crystal; symmetry; system; method; remark; result; experiment
Al4GaBN6; P3m1, trigonal; -; SevenNet-0 (machine-learned potential); without LO-TO splitting; highest-frequency Γ mode without LO–TO splitting 1114 cm⁻¹; -
Cd3STe2; I4/mmm, tetragonal; -; MACE-MPA-0 (machine-learned potential); -; cell volume per atom 27.0 A^3/atom; -
MoCrS4; P-6m2; -; DFT (PBE); doubtful: the gap is so narrow that the bands may be inverted; CBM effective mass 1.24 m₀; -
Al3InCd2O8; Cm, monoclinic; -; MACE-MPA-0 (machine-learned potential); without LO-TO splitting; highest-frequency Γ mode without LO–TO splitting 646 cm⁻¹; -
CuCo; Pm-3m, cubic; -; r2SCAN meta-GGA; -; "electronic density of states near the Fermi level (within about 0.2 eV) 0.825 states/eV per atom; ⟨vF⟩ 3.621 10⁵ m/s; spin polarization near the Fermi level -65.60 %; maximum local spin moment 1.886 μ_B"; -
SbMoN; P4/nmm, tetragonal; -; r2SCAN meta-GGA; doubtful: it includes the strain energy of another functional's geometry; formation energy 0.47 eV per atom; -
SnIn3Cu2Ni2; Pmm2, orthorhombic; lattice parameters set to Au2Cu2In3Sn values; DFT (PBE); -; electronic density of states near the Fermi level (within about 0.2 eV) 0.586 states/eV per atom; -
MgY2VO6; P21/c; -; r2SCAN meta-GGA; -; maximum local spin moment 0.970 μ_B; -
beta′-MoO3; P21/c; -; r²SCANh; -; theoretical lowest direct bandgap 2.700 eV; MoO3 (orthorhombic alpha-MoO3, Pnma): smallest direct gap = 3.2 eV (nanostructure, diffuse reflectance spectroscopy)
Co2SrP2; I4/mmm, tetragonal; under uniaxial strain of +0.8% in the [001] direction; DFT (PBEsol); -; cell volume per atom 15.9 A^3/atom; unstrained Co2SrP2 (I4/mmm): volume = 16.71 Å³/atom (diffraction)
lanthanum scandate; P3m1, trigonal; 2 GPa; HSE06 hybrid DFT; -; theoretical lowest direct bandgap 5.430 eV; LaScO3 (Pnma) at ambient pressure: band gap = 6.0 eV (onset of optical conductivity)
InSb; P63/mmc; -; DFT (PBEsol); -; "electronic DOS g(EF) 0.490 states/eV per atom; ⟨vF⟩ 9.044 10⁵ m/s; relative energy vs. the sphalerite-type polymorph 107.8 meV atom⁻¹"; -
CoFe5Se6; P-3m1, trigonal; under uniaxial strain of +0.75% in the [11-20] direction; DFT (PBE); -; "electronic density of states near the Fermi level (within about 0.4 eV) 1.100 states/eV per atom; spin polarization near the Fermi level -43.24 %; maximum local spin moment 2.418 μ_B; strain energy per atom 0.275 meV atom⁻¹; σ (uniaxial, tension positive) 0.737 GPa"; -
NiAuAg6In4; Cm; -; r2SCAN meta-GGA; -; "unit cell dimension a 10.18 Å; lattice parameter b 9.659 Å; lattice constant c 5.123 Å; calculated density 10.33 g/cm3; avg. NN distance rNN 2.834 Å; β (conventional cell) 119.6 degrees"; -
MoW2Nb; C2/m, monoclinic; 44% unlike-species pairs, C2/m ordering; PET-OMAD-S (machine-learned potential); -; formation energy -0.04 eV per atom; -
yttrium orthoaluminate; R-3c, rhombohedral; -; SCAN; -; theoretical lowest direct bandgap 5.775 eV; -
Mo6PtAl; Pm-3; +0.8% biaxial strain in the (110) plane; DFT (PBEsol); -; "strain energy per atom 2.589 meV atom⁻¹; average in-plane stress (tensile positive) 3.580 GPa"; -
Cu4Ag2Ni; I4mm, tetragonal; -; DFT-LDA; -; electronic density of states near the Fermi level (within about 0.2 eV) 0.352 states/eV per atom; -
hafnium germanate; P-42_1m, tetragonal; -; r2SCAN meta-GGA; -; cell volume per atom 10.9 A^3/atom; HfGeO4 (I41/a): volume = 10.34 Å³/atom (diffraction)
In2Ca2O5; C2/c, monoclinic; -; DFT-LDA; -; CBM effective mass 0.21 m₀; -
AlGaS3; Cm, monoclinic; -; HSE06@PBE; -; theoretical lowest direct bandgap 2.351 eV; -
ZnCdCu2O4; Pm, monoclinic; -; DFT (PBE); -; electronic density of states near the Fermi level (within about 0.2 eV) 0.763 states/eV per atom; -
VTiW2O8; Pmmm, orthorhombic; -; r2SCAN meta-GGA; doubtful; formation energy -2.48 eV per atom; -
CdHgTe2; R3m; -; PET-OMat-S (machine-learned potential); without LO-TO splitting; highest-frequency Γ mode without LO–TO splitting 131 cm⁻¹; -